DFT results

wurtzite GaN with Er on 16.7% of the cation sites, stress-free, one quasi-random Ga40Er8N48 cell by PBEsol (remark: not checked against measurements) -> a 3.281 angstrom, c-axis lattice parameter 5.247 angstrom
AuCu3-type YSn₃ by PBEsol -> lattice constant a 4.645 angstrom [experimental value: a = 4.667 Å (experimental value quoted from Kawashima et al.)]
AlN, layered hexagonal, buckling suppressed by constraint, Sc dopant on 33.3% of cation sites, film constrained in plane to the (0001) net of the wurtzite phase, equibiaxial strain -3%, alloy modeled by one Al₃₂Sc₁₆N₄₈ SQS by r2SCAN+rVV10 (remark: not checked against measurements) -> a 3.164 angstrom, c-axis lattice parameter 4.650 angstrom
perovskite BaTiO3 with 1 Ge for Ti in 8 formula units, stress-free, space group R3m, pseudocubic axes a ≤ b ≤ c by LDA (remark: not checked against measurements) -> lattice constant a 3.934 angstrom, length of lattice vector b 3.934 angstrom, c-axis lattice constant 3.934 angstrom, formula-unit volume 60.89 Å^3, mean interoctahedral B–X–B bond angle 176.1 degrees
w-GaN:Sc with Sc at 50% of cation sites, 0 GPa, Ga₂₄Sc₂₄N₄₈ quasirandom supercell, single configuration by r2SCAN+rVV10 -> a 3.383 angstrom, c-axis lattice parameter 5.098 angstrom
layered hexagonal phase of AlN containing magnesium at 12.5% and hafnium at 12.5% of the cation sites, constrained to stay flat, 0 GPa, Al₃₆Mg₆Hf₆N₄₈ quasirandom supercell, single configuration by r2SCAN+rVV10 (remark: not checked against measurements) -> a 3.379 angstrom, c-axis lattice parameter 4.253 angstrom
LaRuGe (P4/nmm) by r2SCAN -> lattice constant a 4.339 angstrom, c-axis lattice parameter 7.075 angstrom
perovskite SrTiO3 with 4 Ba for Sr in 8 formula units, one quasi-random cell, (111) film at +2% biaxial strain, space group Cc, pseudocubic axes a ≤ b ≤ c by r2SCAN+rVV10 (remark: not checked against measurements; for one orientation of the dopants) -> lattice constant a 3.989 angstrom, length of lattice vector b 3.996 angstrom, c-axis lattice constant 3.996 angstrom, formula-unit volume 63.65 Å^3, mean interoctahedral B–X–B bond angle 171.6 degrees, max(abs(α − 90°), abs(β − 90°), abs(γ − 90°)) 1.1 degrees
boron carbide (B₁₃C₂) by r2SCAN -> a-axis length of the hexagonal cell 5.646 angstrom, lattice parameter c (hexagonal setting) 12.091 angstrom
w-Al₀.₆₇Sc₀.₃₃N:Gd with Gd at 8.33% of cation sites, 0 GPa, Al₂₈Sc₁₆Gd₄N₄₈ quasirandom supercell, single configuration by r2SCAN+rVV10 (remark: not checked against measurements) -> a 3.326 angstrom, c-axis lattice parameter 5.044 angstrom
anatase TiO₂ supercell of 12 formula units with 2 Ti replaced by Y and 1 O vacancy, minimum-energy configuration among those examined, symmetry P1, at zero applied stress, ideal anatase axes ordered a ≤ b by r2SCAN+rVV10 (remark: not checked against measurements) -> lattice constant a 3.792 angstrom, length of lattice vector b 3.860 angstrom, c-axis lattice constant 10.033 angstrom, formula-unit volume 36.72 Å^3, max(abs(α − 90°), abs(β − 90°), abs(γ − 90°)) 0.4 degrees
perovskite modification of SrSnO₃, (001) layer biaxially strained by -1%, P21/m space group, pseudocubic a axis no longer than b by LDA (remark: not checked against measurements) -> lattice constant a 3.966 angstrom, length of lattice vector b 3.966 angstrom, c-axis lattice constant 4.041 angstrom, formula-unit volume 63.56 Å^3, mean interoctahedral B–X–B bond angle 155.5 degrees, max(abs(α − 90°), abs(β − 90°), abs(γ − 90°)) 0.2 degrees
layered hexagonal (held flat) AlN with Sc on 8.33% of the cation sites, clamped to the wurtzite phase's (0001) plane at +3% biaxial strain, one quasi-random Al44Sc4N48 cell by PBEsol (remark: not checked against measurements) -> a 3.245 angstrom, c-axis lattice parameter 4.278 angstrom
layered hexagonal phase of AlN containing zinc at 4.17% and vanadium at 2.08% of the cation sites, constrained to stay flat, 0 GPa, Al₄₅Zn₂VN₄₈ quasirandom supercell, single configuration by r2SCAN (remark: not checked against measurements) -> a 3.297 angstrom, c-axis lattice parameter 4.173 angstrom
wurtzite Al0.67Sc0.33N with B on 12.5% of the cation sites, stress-free, one quasi-random Al26Sc16B6N48 cell by r2SCAN (remark: not checked against measurements) -> a 3.241 angstrom, c-axis lattice parameter 4.913 angstrom
periodic (110) heterostructure of rutile-structured TiO₂ and ZrO₂, alternating 2 and 1 cation layers, zero stress, space group P1̄, ideal rutile axes with a ≤ b by r2SCAN+rVV10 (remark: not checked against measurements; the rutile cell can't hold a distortion that may lower it) -> lattice constant a 4.699 angstrom, length of lattice vector b 4.714 angstrom, c-axis lattice constant 3.078 angstrom, formula-unit volume 34.07 Å^3, max(abs(α − 90°), abs(β − 90°), abs(γ − 90°)) 1.6 degrees
w-AlN:Sb with Sb at 16.7% of cation sites, 0 GPa, Al₄₀Sb₈N₄₈ quasirandom supercell, single configuration by r2SCAN+rVV10 (remark: not checked against measurements) -> a 3.186 angstrom, c-axis lattice parameter 5.131 angstrom
layered hexagonal phase of GaN containing calcium at 8.33% and tantalum at 4.17% of the cation sites, constrained to stay flat, 0 GPa, Ga₄₂Ca₄Ta₂N₄₈ quasirandom supercell, single configuration by LDA (remark: not checked against measurements) -> a 3.352 angstrom, c-axis lattice parameter 4.630 angstrom
polar orthorhombic (Pca21) HfO2 with Gd on 6.25% of the cation sites and Ta on 6.25% of the cation sites, stress-free, one quasi-random Hf28Gd2Ta2O64 cell by HSE06 (remark: not checked against measurements) -> a 5.258 angstrom, unit-cell dimension along the b axis 5.053 angstrom, c-axis lattice parameter 5.079 angstrom
Gd-doped polar orthorhombic ZrO₂ (Pca2₁) with Gd on 6.25% of cation sites and charge-compensating vacancies on 1.56% of O sites, (001) film, biaxial strain ε = 0%, one quasi-random cation arrangement in a Zr₃₀Gd₂O₆₃ cell by PBEsol (remark: not checked against measurements) -> a 5.262 angstrom, unit-cell dimension along the b axis 5.077 angstrom, c-axis lattice parameter 5.112 angstrom
rutile TiO2 with 1 Ta for Ti and 1 N for O in 8 formula units, lowest arrangement found, stress-free, space group Cm, the ideal rutile cell's axes a ≤ b by LDA (remark: not checked against measurements) -> lattice constant a 4.582 angstrom, length of lattice vector b 4.582 angstrom, c-axis lattice constant 2.947 angstrom, formula-unit volume 30.94 Å^3, max(abs(α − 90°), abs(β − 90°), abs(γ − 90°)) 0.3 degrees
sphalerite-type Ga₀.₇₅Sc₀.₂₅N with Lu occupying 16.7% of the cation sublattice, 0 GPa, Ga₂₈Sc₁₂Lu₈N₄₈ quasirandom supercell, single configuration by r2SCAN (remark: not checked against measurements) -> a 4.694 angstrom
SrCu (P6₃/mmc) by r2SCAN (remark: without dispersion, so weakly bound layers or chains may lie too far apart) -> lattice constant a 4.295 angstrom, c-axis lattice parameter 15.625 angstrom
w-Al₀.₇₅Sc₀.₂₅N:Lu with Lu at 2.08% of cation sites, 0 GPa, Al₃₅Sc₁₂LuN₄₈ quasirandom supercell, single configuration by HSE06 (remark: not checked against measurements) -> a 3.233 angstrom, c-axis lattice parameter 5.011 angstrom
Li₂AuIn (F4̄3m) by PBEsol -> lattice constant a 6.4356 angstrom [experimental value: a = 6.466 Å (diffraction)]
polar Pca2₁ phase of HfO₂ with 6.25 cat.% Ti, 0 GPa, Hf₃₀Ti₂O₆₄ quasirandom supercell, single configuration by r2SCAN (remark: not checked against measurements) -> a 5.242 angstrom, unit-cell dimension along the b axis 5.011 angstrom, c-axis lattice parameter 5.047 angstrom
wurtzite-type Al₀.₆₇Sc₀.₃₃N with zinc substituted on 2.08% and titanium on 2.08% of the cation sites, 0 GPa, Al₃₀Sc₁₆TiZnN₄₈ quasirandom supercell, single configuration by r2SCAN (remark: not checked against measurements) -> a 3.273 angstrom, c-axis lattice parameter 5.010 angstrom
Be-doped wurtzite Al₀.₆₇Sc₀.₃₃N with 18.8% cation substitution and compensating N vacancies on 6.25% of N sites, 0 GPa, Al₂₃Sc₁₆Be₉N₄₅ quasirandom supercell, single configuration by r2SCAN+rVV10 (remark: not checked against measurements) -> a 3.300 angstrom, c-axis lattice parameter 4.757 angstrom
wurtzite AlN alloyed with Y at 16.7% of cation sites, where Y-containing and Y-free basal cation planes alternate, relaxed lattice, Al₄₀Y₈N₄₈ simulation cell by LDA (remark: not checked against measurements) -> a 3.204 angstrom, c-axis lattice parameter 5.057 angstrom
Mn-doped polar orthorhombic Hf₀.₅Zr₀.₅O₂ (Pca2₁) with Mn on 3.12% of cation sites and charge-compensating vacancies on 1.56% of O sites, 0 GPa, Zr₁₆Hf₁₅MnO₆₃ quasirandom supercell, single configuration by LDA (remark: not checked against measurements) -> a 5.191 angstrom, unit-cell dimension along the b axis 4.994 angstrom, c-axis lattice parameter 5.026 angstrom
Y-doped polar orthorhombic ZrO₂ (Pca2₁) with Y on 6.25% of cation sites and charge-compensating vacancies on 1.56% of O sites, 0 GPa, Zr₃₀Y₂O₆₃ quasirandom supercell, single configuration by PBEsol -> a 5.265 angstrom, unit-cell dimension along the b axis 5.066 angstrom, c-axis lattice parameter 5.099 angstrom
perovskite modification of CaTiO₃, (110) film at +2% biaxial strain, space group Pna21, pseudocubic axes a ≤ b by r2SCAN+rVV10 (remark: not checked against measurements) -> lattice constant a 3.812 angstrom, length of lattice vector b 3.812 angstrom, c-axis lattice constant 3.885 angstrom, formula-unit volume 56.41 Å^3, mean interoctahedral B–X–B bond angle 154.1 degrees, max(abs(α − 90°), abs(β − 90°), abs(γ − 90°)) 2.2 degrees